DFT results

crystal; symmetry; system; method; calculated band gap E_g [eV]; expt.
Sr2AsI; -; slab model of the (11-20) surface, thickness: approx. 9 Å, indexing: ordered cell, substitution: N for outermost As; HSEsol; 1.61; -
RuAl2 (010) surface; No. 70; 12.0 Å slab; DFT-HSE06; 0.00; bulk RuAl2 (Fddd): band gap = 0.3 eV (polycrystal, 95% dense, Arrhenius fit of resistivity above 500 K)
YIrGa (001) surface; No. 62; 11.5 Å slab; HSE03; 0.00; -
TaW4; No. 87; -; DFT-PBEsol; 0.00; -
Zr6Zn5In; No. 71; -; r2SCAN+SOC; 0.00; -
ordered Ba0.2Sr0.8O (010) surface; No. 12; 7.3 Å slab; DFT-HSE06; 2.77; -
Co8Cu (001) surface; No. 139; 3.5 Å slab; DFT-HSE06; 0.00; -
CuCd2InSe4; Cm; (010) surface, 8.4 Å film; DFT-r2SCAN; 0.99; bulk CuCd2InSe4 (alloy, F-43m): band gap = 1.05 eV
BaAgBiS3 (100) surface; No. 11; 8.2 Å slab; HSE12; 1.14; -
Sc3Ru2IrAl3; P-62m; (10-10) surface, 11.7 Å film; DFT-HSE06; 0.00; -
L12 TiAl3; Pm-3m; -; PBEsol+DMFT; 0.00; TiAl3 (phase not stated): band gap = 0 eV (metallic, no gap)
Ag2GaBO4; I-4; (100) surface, 9.7 Å film; HSE03; 1.99; -
Nb4SiBi2 (101) surface; No. 140; 11.1 Å slab; HSE12s; 0.00; -
Ta3Nb4; I4/mmm; -; DFT-HSE06; 0.00; -
WRhPtNi (100) surface; No. 119; 7.6 Å slab; DFT-HSE06; 0.00; -
Ir3Rh; -; slab model of the (111) surface, thickness ≈ 9 Å; HISS; 0.00; -